First-principles data

In experiments on Ti3Ga (P63/mmc), the volume is 16.54 Å³/atom (diffraction). Calculations on D019 Ti3Ga (space group P63/mmc) with PBEsol yield an average volume per atom of 15.7 Å3/atom. With HSE06, we obtain for Ru4LaCaP4 (space group Cmmm) an average volume per atom of 16.4 Å3/atom. Calculations on Al2RbCsS4 (space group C2) (-2% uniaxial strain along [010]) with MACE-MPA-0 (machine-learned potential) yield an average volume per atom of 30.7 Å3/atom. Calculations on Al3WHf2 (space group R-3m) (+1.5% uniaxial strain along [0001]) with PET-OMAD-S (machine-learned potential) yield an average volume per atom of 17.3 Å3/atom. With HSE06, we obtain for LaGaSe2 (space group P21) (+1% biaxial strain in the (001) plane) an average volume per atom of 25.4 Å3/atom. Calculations on AlOsMoLi (space group F-43m) (+1.2% biaxial strain in the (001) plane) with HSE06 yield an average volume per atom of 13.7 Å3/atom. When ThO2 (Fm-3m) at ambient pressure is measured, the volume is 14.57 Å³/atom (diffraction). With SCAN, we obtain for fluorite thorium dioxide (at 9 GPa) an average volume per atom of 14.0 Å3/atom. Calculations on LaAgNiZn (space group R3m) with HSE06 yield an average volume per atom of 20.6 Å3/atom. Calculations on NiWTi2 (space group Fm-3m) with HSEsol+SOC yield an average volume per atom of 14.1 Å3/atom. Calculations on ordered In0.5Al0.5Sb (space group R3m) with PET-MAD-S 1.6 (machine-learned potential) yield an average volume per atom of 32.1 Å3/atom. With PBEsol, we obtain for Co3Si (space group P63/mmc) (-1.2% uniaxial strain along [0001]) an average volume per atom of 10.0 Å3/atom. Calculations on Pt2RbKCs2C4 (space group Cm) with PBEsol yield an average volume per atom of 26.6 Å3/atom. Calculations on AuNi5 (space group P4/mmm) with PET-OMat-S (machine-learned potential) yield an average volume per atom of 12.0 Å3/atom. Calculations on YBa (space group Cmmm) with r²SCAN+D3(BJ) yield an average volume per atom of 42.2 Å3/atom. With r²SCAN+D4, we obtain for In7N2P4As (space group R3m) (-1.5% uniaxial strain along [11-20]) an average volume per atom of 22.7 Å3/atom. Calculations on Zn2HgCdS4 (space group Cm) (-0.75% uniaxial strain along [010]) with Stillinger-Weber (force field) yield an average volume per atom of 22.2 Å3/atom. With vdW-DF-C09, we obtain for Ga5IrY (space group P4/mmm) an average volume per atom of 18.1 Å3/atom. Calculations on Al9RuMo2 (space group P312) with AM05 yield an average volume per atom of 14.8 Å3/atom. With HSE06+D3(BJ), we obtain for InYS3 (space group Cm) an average volume per atom of 24.3 Å3/atom. Calculations on Sc4HfZrN4 (space group C2/m) with HSE06 yield an average volume per atom of 14.0 Å3/atom. With PBEsol, we obtain for Ni2Al (space group Cmc21) (at 5 GPa) an average volume per atom of 11.3 Å3/atom. Calculations on NbTaAl2O8 (space group Imm2) with MACE-MPA-0 (machine-learned potential) yield an average volume per atom of 10.7 Å3/atom. With PBEsol, we obtain for ordered Mg3Ga0.5Al0.5 (space group P4/mmm) an average volume per atom of 20.4 Å3/atom. Calculations on Y3Zn2CdIn6 (space group C2/m) with SOGGA11 yield an average volume per atom of 24.5 Å3/atom.